First-principles data

Calculations on ZnTe [F-43m] (+1.2% biaxial strain in the (001) plane) with GGA-PBE (remark: without LO-TO splitting) yield a top optical phonon of 165 cm-1. Experimentally, unstrained ZnTe (F-43m) has a highest zone-centre phonon of 176.8 cm⁻¹ (inelastic neutron scattering at room temperature).

Calculations on the lead aluminum zirconium oxide PbAl2ZrO6 [P4/mmm, tetragonal] with LDA (remark: doubtful) yield a hole mass (harmonic mean over directions) of 0.461 m_e.

Calculations on In4PAs3 [Pc] with LDA yield an energy relative to the Pmm2 order of 0.054 meV/atom.

With non-SCC DFTB (tight binding), we obtain for alpha-cristobalite O2Si (+1.5% (001) biaxial strain) a volume of 14.0 Å³/atom. In experiments on unstrained O2Si (P41212), the volume is 14.40 Å³/atom (338 K, diffraction).

Calculations on the tin carbide SnC [Imm2, orthorhombic] with LDA yield a volume of 17.4 Å³/atom.

Calculations on hexagonal Na3Sb [P63/mmc, hexagonal] (+3% [1-100] uniaxial strain, lateral dimensions fixed) with GGA-PBEsol yield a mean distance to the nearest neighbour of 3.115 Å, a shortest distance from Sb to its first shell of neighbours of 3.097 Å and a longest distance from Sb to its first shell of neighbours of 3.573 Å.

Calculations on YPtBi [F-43m] (-1% uniaxial strain along [111]) with GGA-PBE yield a lattice constant a of 6.737 Å, a density of 10.71 g/cm³, a mean distance to the nearest neighbour of 2.900 Å, a shortest distance from Y to its first shell of neighbours of 2.900 Å, a longest distance from Y to its first shell of neighbours of 2.923 Å and a mean transverse strain of 0.306 %. In the lab, unstrained YPtBi (F-43m) shows a = 6.652 Å (single crystal, 250 K, single-crystal X-ray diffraction).

With LDA, we obtain for LuInN2 [P4/mmm] a density of states within about 0.2 eV of the Fermi level of 0.053 states/eV per atom.

Calculations on the iron cobalt boride FeCoB2 [Pmn21, orthorhombic] with GGA-PBE yield a net moment of 0.27 μB/atom.

Calculations on FeNbTe4 [Pm] (+1.5% biaxial strain in the (001) plane) with rev-vdW-DF2 yield a lattice constant a of 6.326 Å, a lattice constant b of 3.693 Å, a lattice constant c of 12.77 Å, a density of 7.339 g/cm³, a mean distance to the nearest neighbour of 2.659 Å and a shortest distance from Fe to its first shell of neighbours of 2.479 Å.

With GGA-PBE, we obtain for AsBa2BiCd2F2 [P4mm, tetragonal] (+1% (001) biaxial strain, out-of-plane dimension fixed) a mean distance to the nearest neighbour of 2.800 Å, a shortest distance from Bi to its first shell of neighbours of 3.016 Å and a longest distance from Bi to its first shell of neighbours of 3.016 Å.

Calculations on the tin lead phosphide Sn3Pb3P8 [P-6, hexagonal] (P = 1 GPa) with GGA-PBEsol yield a density of 6.903 g/cm³, a mean distance to the nearest neighbour of 2.620 Å and a mean distance from the Pb site to its 4 nearest neighbours of 3.103 Å.

With GLLB-SC, we obtain for the lead titanium oxide PbTiO3 [I4/mcm, tetragonal] (P = 16 GPa) a calculated smallest direct gap of 2.804 eV.

Calculations on MnCo3 intermetallic [P4/mmm, tetragonal] with PW91 yield a net moment of 2.00 μB/atom. Measurements on Co0.75Mn0.25 (alloy, Fm-3m) find a saturation moment per atom of 0.5 μB (magnetisation).

With GGA-PBEsol, we obtain for a sheet of InSb3Se4Te2 (lattice parameters set to BiSb3Se4Te2 values) a mean distance to the nearest neighbour of 2.827 Å, a height between the outermost atoms of 6.976 Å and a mean distance from the In site to its 6 nearest neighbours of 2.909 Å.

With GGA-PBEsol, we obtain for K4Cd2CS2 [P4/mmm] (at 1.5 GPa) a density of states within about 0.2 eV of the Fermi level of 0.420 states/eV per atom.